We ran PBEsol on a neutral Zn interstitial in Zn4GeSiO8 (space group I-4) (28-atom cell) and found that its largest displacement magnitude among host-lattice atoms is 1.208 Å. When a 2D slab of Pt3SSe5 (space group Cm, #8) (N = 2 layers) is calculated with r²SCAN+rVV10 (remark: doubtful), the electron affinity χ is 4.6 eV. When a (001) thin film of Ag (≈8 Å thick, Ag → Co substitution at the outermost Ag sites) is calculated with LDA, the electron work function is 4.3 eV. We ran HSE06 on the (110) surface of Pb4TeSSe2 (space group P4mm) (6.1 Å film) and found that its ionisation energy is 4.6 eV. When Ru2Al3 (space group I4/mmm, #139) is calculated with PET-OMat-S (machine-learned potential), the E_form is -0.7 eV/atom. We ran r2SCAN on a neutral N interstitial in YGaAl4N6 (space group Cm) (36-atom cell) and found that its total magnetic moment per cell is 1 Bohr magnetons and its maximum local spin moment is 0.425 Bohr magnetons. We ran HSE06 on the (010) surface of Cu2InAlO4 (space group C2/m) (7.7 Å film) and found that its calculated bandgap energy is 1.3 eV. When Te substituting for Se (site 4 of 7) in Al8Se7S (space group P3m1) (1 in 28) is calculated with PBE+D3, the calculated maximum gap around the Fermi energy is 1.140 eV and the calculated electronic gap between occupied and empty levels is 1.140 eV. When ordered Si0.5Ge0.5(11-20) surface (space group R-3m, #166) (9.9 Å film with H-terminated surfaces) is calculated with HSE06, the calculated E_g (direct) is 1.621 eV. We ran LAK on a 2D slab of In12TeSe10S (remark: doubtful) and found that its electron affinity χ is 3.8 eV. We ran PBE on the (010) surface of CrFeTe2 (space group Imm2) (11.4 Å film) and found that its magnetization M is 1.7 Bohr magnetons per atom. When In2Al2S5O(100) surface (space group C2, #5) (18.1 Å thick film) is calculated with r2SCAN, the E_surf is 0.5 J/m². We ran LDA on the (100) surface of epsilon-Cu3Sn (space group Pmmn) (6.3 Å film) and found that its density of states within about 0.2 eV of the Fermi energy is 0.362 states/eV per atom. We ran MACE-MPA-0 (machine-learned potential) on YInAl2O6 (space group R32, #155) and found that its E_form is -2.9 eV/atom. We ran HSEsol on a neutral Se vacancy defect (Vac_Se) (site 3 of 5) in Pb5Sn3Se8 (space group P2/m, #10) (32-atom supercell) and found that its maximum local spin moment is 0.000 Bohr magnetons. We ran PBE on the (100) surface of TaNbN (space group P4/nmm) (4.7 Å film) and found that its electron work function is 3.8 eV. We ran LDA on body-centered cubic Sr(001) surface (16.3 Å thick film) and found that its electron work function is 2.6 eV. In the lab, Sr (fcc, Fm-3m) shows a work function of 2.59 eV. We ran PBEsol on ordered Cd0.5Zn0.5Te(11-20) surface (space group R3m, #160) (6.6 Å thick film) and found that its electron affinity χ is 3.7 eV. We ran PBEsol on Fe3Co2(001) surface (space group I4/mmm, #139) (7.0 Å thick film) and found that its electron work function is 4.1 eV. When a neutral Te-on-Sb antisite (next to 2 Se and 4 Te) in Sb4Se3Te3 (space group P-1) (30-atom cell, from the pure elements) is calculated with PBEsol, the energy of formation is 0.8 eV. When MnS (space group R-3m, #166) is calculated with r²SCAN+rVV10, the maximum local spin moment is 4.271 Bohr magnetons. Experiment gives MnS (Fm-3m) an ordered moment of 4.54 μB (for Mn, at 4.2 K, by neutron diffraction). When ZnSiN2 (space group P3m1, #156) is calculated with PBEsol, the B_0 is 186 GPa. We ran PBEsol on wurtzite CdSe(10-10) surface (space group P6_3mc, #186) (11.4 Å thick film) and found that its ionisation energy is 5.7 eV. Experimentally, CdSe (wurtzite, P63mc) has an ionisation energy of 6.5 eV. When Nb3VO8 (space group C222, #21) is calculated with PBEsol (remark: doubtful: it includes the strain energy of another functional's geometry), the alloy formation enthalpy from the I41/amd parent compounds NbO2 and VO2 is -0.353 meV/atom.